Simulation summary

When the (10-10) wurtzite GaN surface in P6_3mc (5.5 Å thick film) is calculated with PBEsol, the calculated smallest direct gap is 1.969 eV. Measurements on bulk GaN (wurtzite, P63mc) find a band gap of 3.39 eV (298 K).

When a (010)-oriented slab of SnBaS2 (thickness: approx. 12 Å) is calculated with PBEsol, the ionization energy is 3.8 eV.

When the (10-10) hexagonal ZnTe surface in P6_3mc (14.8 Å thick film) is calculated with HSE06@PBE, the calculated band gap is 2.5 eV. Experimentally, ZnTe (P63mc) has a band gap of 2.3 eV (nanostructure, micro-photoluminescence of single nanowires at room temperature).

When a neutral Zr monovacancy in cubic ZrBaO3 (relative to the pure elements, supercell of 35 atoms) is calculated with SevenNet-0 (machine-learned potential), the formation energy is 15.4 eV.

When a neutral interstitial H atom in fluorite-type Ga2Au (24 atoms per supercell) is calculated with LDA, the density of states within about 0.4 eV of the Fermi level is 0.274 states/eV per atom.

We ran vdW-DF-cx on the (010) ordered W0.75Mo0.25Si2 surface in Cmmm (11.8 Å thick film) and found that its work function is 4.5 eV.

We ran PBEsol on a (110)-oriented slab of PdFeMnSi (roughly 8 Å in thickness, outermost Fe sites occupied by Cu) and found that its work function is 4.7 eV.

When a neutral Y vacancy in a sheet of Y2Se3 (35-atom cell, Y-rich) is calculated with PBE, the formation energy is 7.6 eV.

We ran SevenNet-l3i5 (machine-learned potential) on the (11-20) surface of ferroelectric LiNbO3 in R3c (10.3 Å film) and found that its surface energy is 0.9 J/m².

We ran PBEsol on the (100) Cu2MgO3 surface in Pmmn (4.0 Å thick film) and found that its electron affinity is 5.1 eV.

We ran PBE+D3(BJ) on Pt3Zr2S2Se8 in P-3m1 and found that its density of states within about 0.4 eV of the Fermi level is 0.193 states/eV per atom.

We ran vdW-DF-C09 on a sheet of orthorhombic GeS in Pnma (3 layers) and found that its calculated smallest direct gap is 1.355 eV. In experiments on bulk GeS (Pnma), the smallest direct gap is 1.7 eV (single crystal, 20 K, photoreflectance).

When the (11-20) NbAlN2 surface in R-3m (7.2 Å thick film) is calculated with PBEsol, the work function is 3.8 eV.

We ran PBE on the (110) c-BAs surface (6.8 Å thick film) (remark: doubtful: it includes the strain energy of another functional's geometry) and found that its surface energy is 1.5 J/m².

When a neutral Ti monovacancy in ordered Zr0.5Ti0.5S2 in P-3m1 (relative to the pure elements, supercell of 24 atoms) is calculated with PBE+D3(BJ), the formation energy is 7.6 eV.

When the (100) surface of Zr2N in P42/mnm (5.4 Å film) is calculated with PBEsol, the mean distance to the nearest neighbour is 2.184 Å, the distance between the film's outermost nuclei is 4.106 Å and the shortest distance between two atoms is 2.123 Å.

When a N atom occupying an O lattice site (site 2 of 6) in VTa3O10 in Amm2 (x_N = 5%) is calculated with PBE, the net spin moment of the cell is 1 μB and the largest spin moment on one atom is 0.673 μB.

We ran PBE on B3C6P2N in P1 and found that its electron effective mass is 0.82 electron masses.

We ran PBEsol on a neutral interstitial H atom in Al2NP in R3m (28 atoms per supercell) and found that its largest shift of a host atom is 0.935 Å.

We ran MACE-MPA-0 (machine-learned potential) on TaSrNO2 in Pmc2_1 and found that its formation energy is -2.5 eV per atom.

We ran GFN1-xTB (tight binding) on a sheet of Si3C5 (remark: doubtful: the cell and its end members may not have kept one structure) and found that its energy of mixing from C and Si as such sheets is 255.6 meV/atom.

We ran HSE06+D3(BJ)-ATM on a neutral interstitial H atom in NbTaLi2O6 in R3 (40 atoms per supercell) and found that its calculated widest gap near the Fermi level is 3.752 eV, its calculated gap between filled and empty levels is 1.677 eV, its net spin moment of the cell is 1 μB and its largest spin moment on one atom is 0.334 μB.

When the (11-20) InScO3 surface in R3c (8.1 Å thick film) is calculated with r2SCAN, the electron affinity is 4.3 eV.

We ran LDA on the (110) surface of Mo in Im-3m (6.7 Å film) and found that its density of states within about 0.2 eV of the Fermi level is 0.973 states/eV per atom.